VMnFe<sub>4</sub> in P-6m2 by MACE-MPA-0 (machine-learned potential) => Voigt–Reuss–Hill shear modulus 74.62 GPa, aggregate Young's modulus Y (VRH) 186.0 GPa, elastic stiffness coefficient c<sub>11</sub> 242.0 GPa, elastic stiffness coefficient c<sub>12</sub> 74.69 GPa, elastic stiffness coefficient c<sub>13</sub> 60.42 GPa, elastic stiffness coefficient c<sub>33</sub> 226.6 GPa
lanthanum monotelluride (LaTe) in Fm-3m, in the CeTe lattice by MACE-MPA-0 (machine-learned potential) (remark: without LO-TO splitting) => top zone-centre optical mode 151 cm^-1
Au<sub>3</sub>Cu<sub>3</sub>Sn<sub>2</sub> in Amm2, under uniaxial strain of -3% in the [010] direction by PET-OMat-S (machine-learned potential) => strain energy per atom 1.991 meV atom⁻¹, tension-positive uniaxial stress -1.091 GPa
GeSnSTe in P4/mmm, at 1 GPa by LDA => cell volume per atom 24.2 Å^3/atom
ZnSnO3 in R32 by rigid-ion Morse (force field) => Voigt–Reuss–Hill shear modulus 75.71 GPa, aggregate Young's modulus Y (VRH) 196.2 GPa, elastic stiffness coefficient c<sub>11</sub> 269.0 GPa, elastic stiffness coefficient c<sub>12</sub> 113.0 GPa, elastic stiffness coefficient c<sub>13</sub> 97.92 GPa, elastic stiffness coefficient c<sub>33</sub> 286.0 GPa
ordered RuGe<sub>0.75</sub>Si<sub>0.25</sub> in R3 by PBE0@PBE (remark: doubtful: the step to a band edge, which was taken from another method's bands, may not hold here) => calculated electronic band gap 0.76 eV
indium niobate (InNbO<sub>4</sub>) in P-4m2 by PBEsol => heat of formation -2.25 eV/atom
RbFeSe<sub>2</sub>O<sub>8</sub> in P321 by PBE+U => total magnetic moment per atom 0.42 μB/atom
SnGe2SiO8 in Immm, +3% uniaxial strain along [001] by PBEsol => d<sub>max</sub> from Si to its first coordination shell 2.045 Å, strain averaged over the two transverse directions -0.236 %
magnesium metasilicate (MgSiO<sub>3</sub>) in R3m by LDA => heat of formation -2.42 eV/atom [experiment: MgSiO3 (enstatite, Pbca): formation enthalpy = -1548.9 kJ/mol, or -3.2107 eV/atom (298 K)]
CoWP in Pnma, under +1.2% shear between [010] and [001] by r²SCAN => DOS near E<sub>F</sub> (about ±0.4 eV) 0.554 states/eV per atom, strain energy per atom 0.675 meV atom⁻¹, σ<sub>shear</sub> 1.497 GPa
cubic cesium germanium bromide by PBEsol => hole effective mass (harmonic mean over directions) 0.038 m_e
Pt<sub>3</sub>CoGeSi<sub>3</sub> in Pm, (001) biaxial strain, ε = -0.5% by r²SCAN => cell length a 5.436 Å, b-axis lattice constant 3.523 Å, lattice parameter c 6.014 Å, calculated density 11.55 g/cc, average nearest-neighbor distance ⟨d<sub>NN</sub>⟩ 2.362 Å, minimum first-shell distance around Si 2.314 Å
rubidium niobate (RbNbO<sub>3</sub>) in Amm2, in the KNbO<sub>3</sub> lattice by HSE06 => calculated minimum direct band gap 4.154 eV
Lu<sub>5</sub>Cr<sub>19</sub>C<sub>6</sub> in Cmmm by PBE => cell length a 5.214 Å, b-axis lattice constant 8.713 Å, lattice parameter c 16.56 Å
Mg<sub>2</sub>Zn<sub>4</sub>Se<sub>3</sub>Te<sub>3</sub> in P3m1 by RPBE+D3 => hole effective mass (harmonic mean over directions) 0.297 m_e
ordered Mg<sub>0.4</sub>Cd<sub>0.2</sub>Zn<sub>0.4</sub>O in R3m, R3m chemical order, 20% hetero-pairs by PBE => calculated density 4.690 g/cc, average nearest-neighbor distance ⟨d<sub>NN</sub>⟩ 2.009 Å
aluminum nitride (AlN), under uniaxial strain of -1% in the [0001] direction by mBJ => hole effective mass (harmonic mean over directions) 0.756 m_e
CaZn2P2 in P-3m1, +3% biaxial strain in the (10-10) plane by MACE-MPA-0+D3(BJ) (machine-learned potential) => cell volume per atom 19.3 Å^3/atom [experiment: unstrained CaZn2P2 (P-3m1): volume = 19.31 Å³/atom (diffraction)]
HfRhGe in P-62m, under uniaxial strain of -1% in the [0001] direction by MACE-MPA-0 (machine-learned potential) => strain energy per atom 0.677 meV atom⁻¹, tension-positive uniaxial stress -1.279 GPa
ordered W<sub>0.5</sub>Mo<sub>0.5</sub>O<sub>3</sub> in Imma, external pressure of 2 GPa by optB88-vdW => cell volume per atom 14.0 Å^3/atom
Ta<sub>2</sub>CN in P4/mmm by PBEsol => DOS near E<sub>F</sub> (about ±0.2 eV) 0.362 states/eV per atom, Fermi velocity averaged over the Fermi surface 9.686 10⁵ m/s
Cu3Au-type TaIr<sub>3</sub>, under biaxial strain of +2.25% in the (001) plane, other dimensions fixed by PBEsol (remark: without LO-TO splitting) => top zone-centre optical mode 160 cm^-1
scheelite hafnium germanate, under +6.75% shear between [100] and [001] by r²SCAN => average nearest-neighbor distance ⟨d<sub>NN</sub>⟩ 1.830 Å, minimum first-shell distance around Hf 2.100 Å, d<sub>max</sub> from Hf to its first coordination shell 2.346 Å
CuPt-ordered InP<sub>0.5</sub>As<sub>0.5</sub>, under uniaxial strain of +0.5% in the [0001] direction by PBEsol => min. optical phonon freq. at Γ (imag. as negative) 46.88 cm^-1
ScGa<sub>2</sub>Y<sub>3</sub>N<sub>6</sub> in Cm, in the ScGa<sub>2</sub>In<sub>3</sub>N<sub>6</sub> lattice by RPBE => calculated minimum direct band gap 2.409 eV
trigonal Se in P3221 by HSE06@PBE => calculated electronic band gap 1.52 eV [experiment: band gap = 1.8 eV (0 K)]
PdPt<sub>2</sub> in P-3m1, in the PdNi<sub>2</sub> lattice by PBEsol (remark: without LO-TO splitting) => top zone-centre optical mode 339 cm^-1
Sn<sub>4</sub>Pb<sub>4</sub>C<sub>5</sub>Ge<sub>3</sub> in P3m1 by PBE => DOS near E<sub>F</sub> (about ±0.4 eV) 0.295 states/eV per atom
Mg4S2SeTe in P3m1 by PET-OMat-S (machine-learned potential) => elastic stiffness coefficient c<sub>44</sub> 14.16 GPa, VRH Poisson's ratio 0.345, aggregate compressional wave velocity V<sub>P</sub> 4.758 km s⁻¹, v<sub>t</sub> (polycrystal) 2.312 km s⁻¹, elastic Debye temperature θ<sub>D</sub> 259.1 K
Al<sub>2</sub>NiAg in R3m, in the Co<sub>2</sub>NiAg lattice by PBEsol => (ρλ)_ab 8.565 10⁻¹⁶ Ω m², ρλ product along [001] 9.957 10⁻¹⁶ Ω m²
ordered Mg<sub>0.25</sub>Cd<sub>0.25</sub>Zn<sub>0.5</sub>Te in Pm, under biaxial strain of -2.25% in the (001) plane, other dimensions fixed by PBE => electron effective mass m* 0.10 m_e